Simulation summary

PBE+D3(BJ) gives a sheet of Sn3Se2S4 (P-1) (1 layer) a mean NN distance of 2.610 Å, a thickness d from the bottommost to the topmost atom of 3.263 Å, a length of lattice vector a of 6.437 Å and a lattice parameter b of 11.15 Å.

PBEsol gives Cd₂Zn₂Se₃Te(010) (Cm) (10.5 Å film) an E_vac − E_VBM of 5.48 eV.

PBE0 predicts that a sheet of tolbachite (CuCl2) (C2/m) (1 layer) has a conduction band minimum below the vacuum level of 5.10 eV.

PBEsol gives Fe₅Co₂(110) (C2/m) (11.5 Å film) a surface formation energy of 2.96 J/m².

PBE gives Hf4ZrC5 (C2/m) a density of electronic states g(E) within roughly 0.2 eV on either side of the Fermi level of 0.137 states/eV per atom.

PBEsol gives the (11-20) surface of SiGe (R-3m) (4.0 Å film, hydrogen-capped) an E_vac − E_VBM of 5.02 eV.

SCAN predicts that a neutral hydrogen interstitial defect in w-boron arsenide (36-atom cell) (remark: doubtful: the moment doesn't fit the electron count, so bands are partly filled on this k-mesh) has a total spin magnetic moment of the cell of 0.806 Bohr magnetons and a maximum atom-resolved spin moment of 0.199 Bohr magnetons.

PBEsol gives AgAl₃(001) (C2/m) (9.6 Å film) a WF of 4.14 eV.

RPBE predicts that PbSnTe₂(110) (P4/mmm) (13.0 Å film) has a theoretical minimum direct band gap of 0.758 eV.

PBE predicts that TaVN₂(112̄0) (P6̄m2) (5.7 Å film) has a mean NN distance of 2.008 Å, a separation of the film's two opposite outermost atomic planes of 4.266 Å and a closest atom–atom distance of 1.920 Å.

PBE gives RuCoNiAl3 (P3m1) a length of lattice vector a of 4.128 Å and a unit-cell parameter c of 5.060 Å.

PBE gives SiTiN₂ (R3̄m) a ΔHf of -0.93 eV per atom.

PBE predicts that Zn₃SeTe₂(112̄0) (P3m1) (6.4 Å film) has a conduction band minimum below the vacuum level of 3.63 eV.

PBE predicts that the (010) surface of LaCu2InO4 (C2/m) (3.6 Å film) has a mean NN distance of 1.902 Å, a separation of the film's two opposite outermost atomic planes of 2.075 Å and a closest atom–atom distance of 1.807 Å.

RPBE predicts that a carbon-for-nitrogen substitution in HfTiBN (R3m) (14.3% C) has a density of electronic states g(E) within roughly 0.4 eV on either side of the Fermi level of 0.249 states/eV per atom.

PBE predicts that a neutral Cl vacancy (12-fold site) in orthorhombic BaCl2 (Pnma) (24-atom cell) has a total spin magnetic moment of the cell of 1 Bohr magnetons and a maximum atom-resolved spin moment of 0.022 Bohr magnetons.

r2SCAN+D3(BJ) gives B₂AlP₂As(112̄0) (P3m1) (7.0 Å film) an E_vac − E_VBM of 5.62 eV.

HSE06@PBE gives magnesium peroxide (MgO₂) (R3̄m) a theoretical band gap of 4.70 eV. Experimentally, MgO2 (Pa-3) has an optical gap of 4.41 eV (nanostructure, UV-Vis absorption).

r2SCAN+D4 predicts that the (11-20) surface of Mg3ZnO4 (P3m1) (4.9 Å film) has a conduction band minimum below the vacuum level of 2.82 eV.

r²SCAN gives Hf₂TiCN₂(010) (Imm2) (9.0 Å film) a density of electronic states g(E) within roughly 0.2 eV on either side of the Fermi level of 0.274 states/eV per atom.

PBEsol gives the (10-10) surface of LiCd (R-3m) (4.3 Å film) a surface formation energy of 0.67 J/m².

LDA gives a (110)-oriented surface of aluminum arsenide (AlAs) (10.1 Å film) a theoretical band gap of 0.77 eV. Experimentally, bulk AlAs (cubic, F-43m) has a band gap of 2.16 eV (indirect).

r²SCAN gives La substituting for Ba in Ba2CaWO6 (I4/m) (1 in 6) (remark: doubtful) a total spin magnetic moment of the cell of 0.346 Bohr magnetons and a maximum atom-resolved spin moment of 0.147 Bohr magnetons.

revPBE predicts that a titanium-for-yttrium substitution in YScF₆ (Fm3̄m) (1 in 4) has a theoretical largest eigenvalue gap in the neighborhood of the Fermi level of 4.975 eV and a theoretical electronic gap between occupied and empty levels of 0.126 eV.